Calculated properties

intermetallic TiRu3Al2 (Cmmm) | DFT (PBEsol) | formation energy: -0.69 eV/atom
La2VWN4 (lanthanum vanadium tungsten nitride) (Pmmm), superlattice period 3 + 3 | hybrid DFT (HSE06) | formation energy: -1.13 eV/atom
intermetallic MgCdY6Al4 (P4/mmm), superlattice period 1 + 1 | OFR2 (remark: doubtful: it includes the strain energy of another functional's geometry) | formation energy: -0.39 eV/atom
L12 Pt3Ga (Pm-3m) | DFT (PBEsol) | formation energy: -0.45 eV/atom; vs experimental value: formation enthalpy -165 kJ/mol, or -0.428 eV/atom (powder, direct synthesis calorimetry at 1373 K)
HfZrGa2Sn4 (Cmme), 2 + 2 superlattice | PET-OMAD-S (machine-learned potential) | formation energy: -0.27 eV/atom
NiSnSb2 (P3m1) | hybrid DFT (HSE06) (remark: doubtful: it includes the strain energy of another functional's geometry) | formation energy: 0.10 eV/atom
HfRh2AsP (P3m1), superlattice period 1 + 1 | RPA@r2SCAN | formation energy: -0.75 eV/atom
AuCuAgS2 (gold copper silver sulfide) (Pmmn), superlattice period 2 + 2 | DFT (PBEsol) | formation energy: -0.06 eV/atom
intermetallic NiPtAu2Ag4 (Pm), superlattice period 1 + 1 | r2SCAN+rVV10 (remark: doubtful: it includes the strain energy of another functional's geometry) | formation energy: 0.05 eV/atom
intermetallic TiCdMg2 (P4/mmm) | RPA@r2SCAN (remark: doubtful: it includes the strain energy of another functional's geometry) | formation energy: 0.03 eV/atom
RuBC (P2_1/m), superlattice period 2 + 2 | MACE-MPA-0 (machine-learned potential) | formation energy: 0.28 eV/atom
MgCuAgSnTe4 (P222), superlattice period 1 + 1 | PET-MAD-S 1.6 (machine-learned potential) | formation energy: -0.39 eV/atom
intermetallic NbCuNi (Imma), superlattice period 1 + 1 | DFT (r2SCAN) | formation energy: -0.01 eV/atom
CaMgPb2P4 (calcium magnesium lead phosphide) (P222_1), superlattice period 2 + 2 | PET-OMAD-S+D3(BJ) (machine-learned potential) | formation energy: -0.04 eV/atom
intermetallic NiRuAl3 (Cmme), superlattice period 2 + 2 | BEEF-vdW | formation energy: -0.61 eV/atom
intermetallic LiMgIr4Sn4 (Pmm2), superlattice period 1 + 1 | DFT (r2SCAN) | formation energy: -0.34 eV/atom
intermetallic TaTiRu2 (Pccm), superlattice period 2 + 2 | PET-MAD-S 1.6 (machine-learned potential) | formation energy: -0.28 eV/atom
YSiGe (P6/mmm), superlattice period 3 + 3 | DFT (r2SCAN) | formation energy: -0.51 eV/atom
Y2SnGe (yttrium tin germanide) (Amm2), superlattice period 3 + 3 | DFT (LDA) (remark: doubtful: it includes the strain energy of another functional's geometry) | formation energy: -0.88 eV/atom
BaSrMg2O8 (barium strontium magnesium oxide) (C2), superlattice period 1 + 1 | hybrid DFT (HSE06) | formation energy: -1.68 eV/atom
CrCoGa (I4mm) | MACE-MPA-0 (machine-learned potential) | formation energy: -0.04 eV/atom
Ag4SiGeS2Te4 (Cm), superlattice period 1 + 1 | SCAN (remark: doubtful: it includes the strain energy of another functional's geometry) | formation energy: -0.12 eV/atom
Ca2Pd4SnGeSi2 (P4mm), superlattice period 2 + 2 | hybrid DFT (HSE06) | formation energy: -0.81 eV/atom
Zr3AlC (Pm-3m) | DFT (r2SCAN) | formation energy: -0.63 eV/atom